Within r²SCAN, Pb replacing Ga (Pb_Ga) in tetragonal Hf2TiGa2 (space group P4/mbm, tetragonal) (sublattice concentration 1/12) (remark: doubtful) is found to have a substitution energy of 1.50 eV.
monoclinic Sr2CuP2O8(001) surface (space group C2/m, monoclinic) (18.8-Å-thick slab) was studied in r2SCAN+D3(BJ)-ATM (remark: not the ground state), where its maximum local spin moment equals 0.702 μ_B.
Within HSE06, tetragonal LuSc3Nb4Si4 (space group I4mm, tetragonal) is found to have an average DOS within approximately ±0.4 eV of the Fermi level of 0.632 states/eV per atom.
Within PBEsol, orthorhombic SrPdNiGa5(010) surface (space group Imm2, orthorhombic) (17.8-Å-thick slab) is found to have a work function φ of 4.01 eV.
Within PET-OMat-S (machine-learned potential), monoclinic Mn2Hf2ZrS8 (space group C2, monoclinic) is found to have an incompressibility of 55 GPa.
hexagonal Mg6In2Ga(10-10) surface (space group P-62m, hexagonal) (13.9-Å-thick slab) was studied in r²SCAN, where its work function φ equals 3.96 eV.
Within BEEF-vdW, Cu substituting for Zn in Zn3N2 (space group Ia-3) (1 in 24) is found to have a computed occupied-unoccupied gap of 0.000 eV.
Within PBEsol, As replacing P (As_P) in rhombohedral Rh4SiP (space group R-3m, rhombohedral) (sublattice concentration 1/4) is found to have a substitution energy of 1.19 eV.
Within PBEsol+D3, tetragonal Cs5AgBr4(110) surface (space group I4/mmm, tetragonal) (10.8-Å-thick slab) is found to have a CBM depth below vacuum of 1.24 eV.
Within revPBE0, La replacing Y (La_Y) in M-yttrium orthotantalate (with 25% lanthanum) is found to have a computed largest eigenvalue gap in the neighborhood of the Fermi level of 6.480 eV and a computed occupied-unoccupied gap of 6.480 eV. In experiments on undoped YTaO4 (C2/c), the optical gap is 5.0 eV (single crystal, absorption edge from Tauc plots of polarized transmittance).
Within GAM, trigonal CdHg2ZnS4(11-20) surface (space group P3m1, trigonal) (10.1-Å-thick slab) is found to have a CBM depth below vacuum of 4.41 eV.
Within r²SCAN, Pb replacing Al (Pb_Al) in cubic Cu7Al (space group Fm-3m, cubic) (sublattice concentration 1/4) is found to have an a of 7.298 Å, a ⟨d⟩ from the doped site to its 12 NNs of 2.680 Å and a relative change in volume per atom of 3.063 %.
Within PBEsol, cubic MnCoCuAl (space group F-43m, cubic) is found to have a calculated density of 7.185 g/cm³, an average nearest-neighbour interatomic distance of 2.485 Å, a mean bond length at the Co site for 8-fold coordination of 2.485 Å and a mean bond length at the Cu site for 8-fold coordination of 2.485 Å.
Within HSE06, tetragonal magnesium indium selenide (space group I-42m, tetragonal) is found to have a computed lowest direct bandgap of 1.993 eV.
Pd replacing Au (Pd_Au) (13-fold site) in tetragonal Ni3Au4 (space group I4/mmm, tetragonal) (sublattice concentration 1/20) was studied in PBEsol, where its substitution energy equals -0.17 eV.
Within HSE12s, rhombohedral Pd2NiGe4 (space group R-3m, rhombohedral) is found to have a computed energy gap of 0.00 eV.